Computed values

1. monoclinic SnGe2Si3N8 [Pm, monoclinic]: DFT (r2SCAN) a 7.802 Å, lattice constant b 3.043 Å, c 7.935 Å
2. orthorhombic ordered AlP0.5Sb0.5 [Ima2, orthorhombic], As at the P position (As_{P}) (site 2 of 2), substituted fraction x = 1/8: DFT (PBE) a 8.318 Å, lattice constant b 8.335 Å, c 11.74 Å, average nearest-neighbor distance at the 4-coordinate dopant site 2.520 Å, relative change in mean atomic volume 0.765 %
3. orthorhombic AlGa4P3As2 [Imm2, orthorhombic], Ge at the Ga position (Ge_{Ga}) (next to 1 As and 3 P), 12.5% Ge doping: DFT (PBE) a 3.999 Å, lattice constant b 19.91 Å, c 5.593 Å, average nearest-neighbor distance at the 4-coordinate dopant site 2.469 Å, relative change in mean atomic volume 1.354 %
4. orthorhombic NbTaCN [Pmm2, orthorhombic]: DFT (PBE) a 2.872 Å, lattice constant b 3.011 Å, c 5.193 Å
5. orthorhombic W3GeSi5 [Fmm2, orthorhombic]: DFT (r2SCAN) a 4.571 Å, lattice constant b 13.71 Å, c 7.863 Å
6. WC-type NbN [P-6m2, hexagonal], C at the N position (C_{N}), biaxial ε∥ = +1.5% on (0001), doping level 1/18: DFT (PBE) a 2.999 Å, c 2.868 Å, average nearest-neighbor distance at the 6-coordinate dopant site 2.246 Å, relative change in mean atomic volume -0.055 %
7. orthorhombic Mo2C [Pbcn, orthorhombic]: DFT (PBE) a 4.739 Å, lattice constant b 6.062 Å, c 5.218 Å, mass density 9.037 g/cm³, average nearest-neighbor distance ⟨dNN⟩ 2.097 Å, minimum distance between any two atoms 2.097 Å; vs expt.: a = 4.737, b = 6.032, c = 5.202 Å (powder XRD, on the paper's own axes), density = 9.18 g/cm³ (orthorhombic, 298 K)
8. orthorhombic NbTiSi2 [Immm, orthorhombic], Hf at the Nb position (Hf_{Nb}), substituted fraction x = 1/8: DFT (PBE) a 3.597 Å, lattice constant b 4.555 Å, c 7.530 Å, average nearest-neighbor distance at the 12-coordinate dopant site 2.864 Å, relative change in mean atomic volume 0.801 %
9. Ba2H3NO6 [P-62m]: DFT (PBEsol) a 6.892 Å, c 3.758 Å; vs expt.: a = 6.907, c = 3.803 Å (single crystal, single-crystal X-ray diffraction)
10. CuVSSe [Pmm2]: DFT (PBEsol) a 3.856 Å, lattice constant b 3.862 Å, c 5.249 Å
11. rhombohedral AlScO3 [R3, rhombohedral], Ti at the Sc position (Ti_{Sc}) (site 2 of 2), substituted fraction x = 1/8: DFT (PBEsol) a 5.136 Å, c 13.54 Å, average nearest-neighbor distance at the 6-coordinate dopant site 2.061 Å, relative change in mean atomic volume -0.162 %
12. Ru2NiAl3 [Cmmm], Au substituting for Ru, under +0.75% of biaxial strain in the (001) plane, 25% Au: DFT (PBEsol) a 4.130 Å, lattice constant b 12.43 Å, c 3.046 Å, average nearest-neighbor distance at the 14-coordinate dopant site 2.762 Å, relative change in mean atomic volume 1.421 %